DFT results

Crystal  Space group  Case  Functional  Remark  Result  experiment
IrCu5Al6  Pmmm, no. 47  Au_Cu defect (next to 8 Al, 5 Cu and 1 Ir), substituted fraction x = 1/10  PBEsol  -  density of states within about 0.4 eV of the Fermi level 0.238 states/eV per atom  -
CdI2-type platinum(IV) oxide  -  two-dimensional structure, 5-layer-thick film  PBE+D3(BJ)  -  cleavage energy 0.49 J/m2  -
AuSbTe2  R3m, no. 160  Co_Au defect, substituted fraction x = 1/7  PBEsol  -  lattice constant a 4.090 Å; lattice constant c 21.54 Å; mean distance from the doped site to its 6 nearest neighbours 2.512 Å; change in volume per atom -1.726 %  -
SrCaTi2O6  Fm-3m, no. 225  -  PBEsol  -  volume 11.6 Å³/atom  -
iridium(0 0 1) surface  -  7.7 Å thick film  PBE  -  work function 5.58 eV  work function 5.67 eV (fcc, single crystal, (001) face)
CoAuIn2Al2(11-20) surface  R-3m, no. 166  4.2 Å thick film  PET-OMat-S (machine-learned potential)  -  surface energy 0.90 J/m2  -
Hf2TiN3(0 0 1) surface  Immm, no. 71  18.9 Å thick film  PBE  -  work function 3.73 eV  -
NiAg3In2  Pm, no. 6  -  r2SCAN  -  volume 17.5 Å³/atom  -
1T-platinum(IV) selenide  P-3m1, no. 164  two-dimensional structure, 1-layer  optB88-vdW  -  ionization energy 5.83 eV  -
Ge3C  P-4m2, no. 115  Vac_Ge^0 defect (next to 4 Ge), Ge-rich limit, 32-atom supercell  RPBE  doubtful: it includes the strain energy of another functional's geometry  defect formation energy -1.20 eV  -
CdMgTe2  P3m1, no. 156  Vac_Mg^0 defect, 36-atom supercell  r²SCAN+D3(BJ)-ATM  doubtful: the moment doesn't fit the electron count, so bands are partly filled on this k-mesh  net spin moment of the cell 0.500 μB; largest spin moment on one atom 0.057 μB  -
GeSi5N8  Pm, no. 6  -  PBEsol  -  energy of formation -1.03 eV/atom  -
Cs2SnGeBrCl5  Pmmm  -  HSE06  -  calculated band gap 0.70 eV  -
MgZnSe2(11-20) surface  P3m1, no. 156  8.2 Å thick film  HSE06@PBE  -  ionization energy 6.70 eV  -
Li2TaNbO6  R3, no. 146  Cd_Li defect (site 1 of 2), substituted fraction x = 1/8  PBE  -  lattice constant a 5.264 Å; lattice constant c 13.95 Å; mean distance from the doped site to its 6 nearest neighbours 2.361 Å; change in volume per atom 2.974 %  -
Mg3NH3  Pm-3m, no. 221  Cd_Mg defect, substituted fraction x = 1/12  HSE06@PBE  -  calculated widest gap near the Fermi level 3.535 eV; calculated gap between filled and empty levels 3.535 eV  -
KLiTa2O6  R3, no. 146  Nb_Ta defect (site 2 of 2), substituted fraction x = 1/8  PBE  -  lattice constant a 5.634 Å; lattice constant c 14.10 Å; mean distance from the doped site to its 6 nearest neighbours 2.008 Å; change in volume per atom 0.067 %  -
Na8Tl2Cl7FBr2  Pm, no. 6  -  LDA  doubtful: it includes the strain energy of another functional's geometry  energy of mixing from Na4TlCl4Br and Na4TlF4Br in the R-3m structure 8.642 meV/atom  -
wurtzite aluminium phosphide(10-10) surface  P6_3mc, no. 186  6.7 Å thick film  LDA  -  calculated band gap 1.78 eV  bulk AlP (cubic, F-43m): band gap 2.42 eV
Cd2ZnSe3(1 0 0) surface  I-4m2, no. 119  6.4 Å thick film  PBEsol  -  ionization energy 5.64 eV  -
gallium(III) phosphide(1 1 0) surface  -  7.7 Å thick film  rSCAN  doubtful: it includes the strain energy of another functional's geometry  surface energy 0.90 J/m2  surface energy 0.94 J/m² ((110) face, fracture energy, fracture experiments)
CsRb2TaO8  I-42m  -  LDA  -  elastic Debye temperature 231.5 K  -
magnesium metagermanate(0 0 1) surface  C2/m, no. 12  5.9 Å thick film  PBE  -  surface energy 0.84 J/m2  -
molybdenum(1 1 0) surface  -  20.1 Å thick film  optB86b-vdW  -  work function 4.76 eV  work function 4.95 eV ((110) face)